Calculated properties

Mn3Mo3Pt2 (space group P-6m2) by DFT-PBEsol => N(E) within ~0.2 eV of E_F 0.969 states/eV per atom
Cd2Ga2O5 (space group P-3m1), at 6 GPa by PBE0@PBE => calculated lowest direct bandgap 2.930 eV
λ-Fe2W by DFT-PBEsol (remark: doubtful: the average over energy may be far from the value at the Fermi level itself, and can even change the other way) => spin polarization near E_F 6.25 %
Al2B2N3P (space group P3m1) by PET-OMat-S (machine-learned potential) => lowest Γ-point phonon frequency excluding acoustic modes (imaginary reported as negative) 107.1 cm-1
BiSbSeTe2, 2D sheet, +3% biaxial strain in its plane by DFT-PBE => electron effective mass m* 0.09 m_e
CoTe2, 2D sheet by DFT-PBE (remark: without LO-TO splitting) => highest-frequency Γ mode without LO–TO splitting 193 cm-1
Co6MnPt (space group P4/mmm), +1.5% biaxial strain in the (100) plane by DFT-PBEsol => length of lattice vector c 7.164 Å, D_calc 11.16 g/cm3, nearest-neighbor distance averaged over all atoms 2.469 Å, shortest Co–neighbor distance in the first coordination shell 2.452 Å, longest Co bond length in the first coordination shell 2.584 Å, out-of-plane strain ε_⊥ for the (100) orientation -1.256 %
CrPtTe4 (space group P2/m), at 8 GPa by DFT (LDA) => total magnetic moment per atom 0.45 Bohr magnetons per atom
CHfMoN (space group R3m) by LAK => N(E) within ~0.2 eV of E_F 0.489 states/eV per atom
CdSn2ZnO4 (space group P4mm), on the lattice of MgSn2ZnO4 by AM05 => electron effective mass m* 0.36 m_e
BaCO3 (space group R32) by PBE+D3 (remark: doubtful: it includes the strain energy of another functional's geometry) => formation enthalpy -2.28 eV/atom [expt.: BaCO3 (witherite, Pnma): formation enthalpy = -284.2 kcal/mol (298 K)]
In2N6Sc3Y (space group C2/m) by DFT-PBE => harmonic mean of the directional hole effective masses 0.524 m_e
1T-Se2Sn by MACE-MPA-0+D3(BJ) (machine-learned potential) (remark: without LO-TO splitting) => highest-frequency Γ mode without LO–TO splitting 212 cm-1
MoN4Nb2Ti (space group P3m1), -1% biaxial strain in the (11-20) plane by DFT-PBE => average volume per atom 10.3 Å³ per atom
γ-N4Si3 (space group Fd-3m) by DFT (LDA) => calculated energy gap 3.24 eV [expt.: band gap = 4.8 eV (cubic spinel, powder, soft X-ray absorption and emission spectroscopy)]
ordered Mg0.5Zn0.5O (space group P-3m1) by DFT-r2SCAN (remark: without LO-TO splitting) => highest-frequency Γ mode without LO–TO splitting 666 cm-1
ZnSe (space group P63/mmc) by PET-OMat-S+D3(BJ) (machine-learned potential) => average volume per atom 18.7 Å³ per atom [expt.: ZnSe (F-43m): volume = 22.55 Å³/atom (diffraction)]
AgAl3 (space group C2/m), started as C2/m by DFT-PBE => N(E) within ~0.2 eV of E_F 0.368 states/eV per atom, energy per atom referenced to the P-1 structure 0.01 meV atom⁻¹
Cu3Mn2Ni3 (space group P4mm) by DFT (LDA) (remark: doubtful: it includes the strain energy of another functional's geometry) => formation enthalpy 0.09 eV/atom
MoO6Re (space group P4/mmm) by MACE-MPA-0 (machine-learned potential) => average volume per atom 14.0 Å³ per atom
GePt3Si (space group Cmcm) by DFT-PBEsol (remark: doubtful: it includes the strain energy of another functional's geometry) => formation enthalpy -0.56 eV/atom
AgAu2InSn (space group P3m1), +2.4% biaxial strain in the (10-10) plane, other dimensions held by DFT-PBE => N(E) within ~0.2 eV of E_F 0.381 states/eV per atom, average in-plane stress (tensile positive) 2.767 GPa
AlB3N4 (space group Imm2), at 8 GPa by PBE+D3(BJ) => longest Al bond length in the first coordination shell 1.683 Å, volumetric change -13.90 %
CoPd2NiGe4 (space group Pm), at 6 GPa by DFT-r2SCAN => calculated energy gap 0.00 eV